Computed values

Crystal	Space group	System	experimental value	Theory	Remark	Result
KAlF4	#119	using the KGaF4 cell parameters	-	DFT (PBEsol)	-	electron effective mass m* 0.58 m0
La2CoTiO6	#225	-	-	DFT (PBEsol)	-	magnetization M 0.10 μB per atom
Li2TaNbS6	R3	-	-	SevenNet-0 (machine-learned potential)	-	mean atomic volume 20.0 Å3/atom
NbReS2Se2	#8	-	-	PBE+D3(BJ)	-	⟨d⟩ from the Re site to its 6 NNs 2.459 Å
MnZnTe2	#160	-	-	DFT-LDA	not the ground state	formation energy -0.14 eV/atom
lonsdaleite (C)	-	pressure: 6 GPa	C (diamond, Fd-3m) at ambient pressure: electron mass = 0.386 m_e (single crystal, conductivity, time-resolved cyclotron resonance)	PBEsol+D3	-	electron effective mass m* 0.37 m0
GeSi9	Cm	-	-	DFT-LDA	-	hole effective mass m_h* harmonically averaged over directions 0.204 m0
La2FeAlO6	#148	-	-	PBE+U	-	calculated band gap 2.41 eV
NaVS2	#12	(001) in-plane biaxial strain of +3%	-	DFT (PBE)	-	magnetization M 0.00 μB per atom
wurtzite MgO	-	-	MgO (Fm-3m): band gap = 7.8 eV	DFT (PBE)	-	calculated minimum direct band gap 3.417 eV
Hg2Mn3O8	#12	-	-	r2SCAN meta-GGA	doubtful	hole effective mass m_h* harmonically averaged over directions 5.904 m0
Ag3Cu4Al3	#156	-	-	EAM (force field)	-	frequency of the lowest Γ-point optical mode (negative values denote imaginary frequencies) 26.00 cm⁻¹
La2Si2O7	#11	-	-	r2SCAN+D3(BJ)-ATM	without LO-TO splitting	highest phonon wavenumber at q = 0 (without LO–TO splitting) 1031 cm⁻¹
cubic PbTiO3	#221	pressure: 4 GPa	-	DFT (PBE)	-	frequency of the lowest Γ-point optical mode (negative values denote imaginary frequencies) -160.0 cm⁻¹
WHf3Se2Te6	#156	-	-	revPBE	doubtful: it includes the strain energy of another functional's geometry	formation energy -0.58 eV/atom
MgHg2S3	#156	-	-	DFT-LDA	-	bulk modulus B 64 GPa